Task: estimate the GGA-PBEsol result for LuPd2Si2 in I4/mmm.
Answer: density of electronic states g(E) within roughly 0.2 eV on either side of the Fermi level 0.500 states/eV per atom

Q: What does GGA-PBE give for TiSi2O6 in #5 (+1.5% equibiaxial strain in (001))?
A: The volume is 15.8 A^3/atom.

Q: What does DFT-LDA give for MgKSb in #129 (remark: doubtful)?
A: The static relative permittivity is 12.2.

Q: What does GGA-PBEsol give for Hf2N2O in #63 (using the Ti2N2O cell parameters)?
A: The avg. NN distance rNN is 1.983 Å and the Hf-site bond length averaged over the 4 nearest neighbours is 2.063 Å.

Task: estimate the PBE+U result for MnNiSiO4 in Pnma.
Answer: cell parameter a 10.32 Å, unit-cell parameter b 6.133 Å and lattice parameter c 4.922 Å

Q: What does GGA-PBE give for SnPbBa2O6 in #123 (remark: doubtful)?
A: The density of electronic states g(E) within roughly 0.2 eV on either side of the Fermi level is 0.052 states/eV per atom.

Q: What does HSE06@PBE give for NbTaNa2O6 in #25?
A: The calculated minimum direct energy gap is 4.107 eV.

Q: What does GGA-PBE give for AuAg3 in #221 (using the Ag3In cell parameters)?
A: The minimum optical phonon frequency ω_min at the Γ point (imaginary modes negative) is 76.70 cm⁻¹.

Q: What does GGA-PBEsol give for AlGaO3 in #167 (using the InAlO3 cell parameters)?
A: The avg. NN distance rNN is 1.895 Å and the Ga-site bond length averaged over the 3 nearest neighbours is 1.876 Å.

Task: estimate the GGA-PBEsol result for SnHgLi2 in #216.
Answer: K0 44 GPa

Task: estimate the GGA-PBE result for Ni2In-type Mn2Sn in P63/mmc (+1% uniaxial strain along [1-100], other dimensions held).
Answer: density of electronic states g(E) within roughly 0.2 eV on either side of the Fermi level 0.619 states/eV per atom, DOS spin polarization near EF -5.77 %, maximum local spin moment 3.049 μ_B, E(ε) − E(0) 0.920 meV per atom and σ (uniaxial, tension positive) 1.864 GPa

Task: estimate the MACE-MPA-0 (machine-learned potential) result for NiCo3Si8 in #166 (-2% equibiaxial strain in (0001)).
Answer: volume 12.7 A^3/atom

Q: What does PBE+D3(BJ) give for ordered MoS1.5Se0.5 in #156 (-3% equibiaxial strain in (0001))?
A: The cell parameter a is 3.083 Å, the lattice parameter c is 12.37 Å, the mass density is 5.985 g cm⁻³, the avg. NN distance rNN is 2.403 Å, the shortest Se–neighbor distance in the first coordination shell is 2.505 Å and the largest Se–ligand distance in the first coordination shell is 2.505 Å.

Q: What does GGA-PBEsol give for Pd3PtAl3Ge in R3?
A: The cell parameter a is 6.912 Å, the lattice parameter c is 8.389 Å, the mass density is 9.586 g cm⁻³, the avg. NN distance rNN is 2.569 Å, the shortest Pd–neighbor distance in the first coordination shell is 2.562 Å and the largest Pd–ligand distance in the first coordination shell is 3.023 Å.

Task: estimate the GGA-PBEsol result for SnZn3Pt3Sb in #25.
Answer: heat of formation -0.20 eV atom⁻¹

Q: What does GFN1-xTB (tight binding) give for Ni3RuSi8 in #123 (remark: without LO-TO splitting)?
A: The ω_max(Γ) is 294 cm⁻¹.

Task: estimate the GGA-PBE result for TiCo2Al in P4/mmm.
Answer: mass density 6.405 g cm⁻³, avg. NN distance rNN 2.530 Å, cell parameter a 2.939 Å, lattice parameter c 5.784 Å and Ti-site bond length averaged over the 12 nearest neighbours 2.658 Å

Task: estimate the SevenNet-0 (machine-learned potential) result for VNbTaN3 in #38.
Answer: heat of formation -0.94 eV atom⁻¹

Q: What does GGA-PBE give for ordered Mg0.5Zn0.5O in #166 (shear strain of +2.4% between the [11-20] and [1-100] directions)?
A: The direction-averaged hole mass mh (harmonic mean) is 1.193 m_0, the E(ε) − E(0) is 1.672 meV per atom and the shear stress component is 2.259 GPa.

Experimentally, CuAl2 (θ, tetragonal, I4/mcm) has a density of 4.34 g/cm³.
Q: What does GGA-PBEsol give for CuAl2 in P-3m1?
A: The mass density is 4.515 g cm⁻³, the avg. NN distance rNN is 2.548 Å, the cell parameter a is 2.845 Å, the lattice parameter c is 6.168 Å and the Cu-site bond length averaged over the 6 nearest neighbours is 2.548 Å.

In experiments on unstrained WP (Pnma), the volume is 14.39 Å³/atom (diffraction).
Task: estimate the rVV10 result for WP in #187 (uniaxial strain ∥ [11-20]: -2%).
Answer: volume 14.9 A^3/atom

Q: What does DFT-LDA give for BiCl3 in #221?
A: The calculated minimum direct energy gap is 1.006 eV.

Task: estimate the HSE result for MgCd3O4 in Amm2.
Answer: calculated band gap 1.70 eV

Task: estimate the PET-OMat-S+D3(BJ) (machine-learned potential) result for HfSnS4 in P3m1.
Answer: volume 22.2 A^3/atom